Compound, Space group, System, experimental value, Method, Remark, Result
Te2Se, "P63mc, No. 186", "uniaxially strained by +3% along [0001], zero transverse strain", -, MACE-MPA-0+D3(BJ) (machine-learned potential), doubtful: it relaxed to a cell whose proportions differ from the given one's by over 8%, "energy relative to the unstrained structure 2.607 meV per atom; uniaxial stress (+ tensile, − compressive) 0.915 GPa"
Pb3NiN2O, "P4/mmm, No. 123", -, -, r²SCAN+SOC, -, N(E) within ~0.2 eV of EF 0.433 states/eV per atom; largest local magnetic moment (spin contribution) 0.771 μ_B; largest magnitude of the atomic orbital moment μL 0.021 μ_B
stannite-type Cu2CdSnTe4, -, (110)-plane biaxial strain: +2.4%, -, BEEF-vdW, -, average volume per atom 33.0 A^3/atom
Sr2ErPt4Si3, "P-4m2, No. 115", -, -, DFT (PBEsol), -, net magnetic moment μ 0.27 μB/atom
ordered LaCuAl0.5In0.5Ga2, "Pmm2, No. 25", (100)-plane biaxial strain: -0.75%, -, MACE-MPA-0 (machine-learned potential), -, average volume per atom 20.1 A^3/atom
Sr2Cu2BiSb, P-4m2, -, -, BEEF-vdW, -, average volume per atom 28.0 A^3/atom
C8H5ClN4, P-1, -, "a = 3.755, b = 10.098, c = 11.314 Å (187 K, X-ray diffraction, on the paper's own axes)", r²SCAN+D3(BJ), doubtful: two programs disagree under rVV10, unit-cell parameter a 3.690 Å
FeAg12In3, "P4/mmm, No. 123", -, -, DFT (PBEsol), -, average volume per atom 17.2 A^3/atom
AgCuNiSn, "Pmmm, No. 47", -, -, PET-OMat-S (machine-learned potential), -, lowest Γ-point phonon frequency excluding acoustic modes (imaginary reported as negative) 48.76 cm-1
SbPOCl8, "Pnma, No. 62", -, volume 26.86 Å³/atom (diffraction), HSE06+D3(BJ), -, average volume per atom 25.9 A^3/atom
Ti2Mo5, "I4/mmm, No. 139", -, -, HSE06 hybrid DFT, -, average volume per atom 15.5 A^3/atom
dolomite-type MgCdC2O6, R-3, -4.5% uniaxial strain along [11-20], -, r2SCAN meta-GGA, -, calculated direct band gap 5.260 eV
Sr3Al2O6, "I4/mmm, No. 139", (100)-plane biaxial strain: -2.4%, -, MS0, -, reciprocal of the direction-averaged inverse hole effective mass 1.095 m_0
post-perovskite Fe2O3, -, (010)-plane biaxial strain: +2.4%, "unstrained Fe2O3 (α (hematite), R-3c): density 5.26 g/cm³", r2SCAN meta-GGA, -, unit-cell parameter a 2.901 Å; b lattice parameter 9.252 Å; unit-cell edge length c 7.380 Å; density 5.354 g/cm³; mean nearest-neighbour distance 2.011 Å; d_min(O–first shell) 2.002 Å
cubic BaVO3, -, +3% strain applied along the [111] axis, -, LAK, -, N(E) within ~0.2 eV of EF 0.308 states/eV per atom; spin polarization P close to the Fermi level 99.96 %
C13H10N4S5, "C2, No. 5", under 0.5 GPa, -, rVV10, without LO-TO splitting, highest Γ-point phonon frequency 3285 cm-1
SmTeF, P4/nmm, -, -, SevenNet-l3i5 (machine-learned potential), -, average volume per atom 22.1 A^3/atom
NiPtCu6, "P4/mmm, No. 123", -, -, PET-OMat-S (machine-learned potential), -, bulk modulus B 162 GPa
CuHg2GaSe4, Fmm2, -, -, r2SCAN meta-GGA, -, total energy with respect to the I-4-ordered phase 14.46 meV per atom
Bi3CuSiSe7, "P63, No. 173", -, -, DFT (PBEsol), -, average electron effective mass 0.26 m_0
CoSi2, Pnnm, -, -, GFN1-xTB (tight binding), -, total energy with respect to the I4/mcm structure -32.39 meV per atom
ordered LuTe0.5S0.5, "R3m, No. 160", -, -, optB88-vdW, -, average volume per atom 23.2 A^3/atom
Li2CoCrO4, "C2/m, No. 12", +0.5% strain applied along the [001] axis, -, HSE06 hybrid DFT, -, largest local magnetic moment (spin contribution) 2.819 μ_B
ordered HfSn0.5Ge0.5O4, "I-4m2, No. 119", -, -, HSE06 hybrid DFT, -, calculated band gap Eg 5.01 eV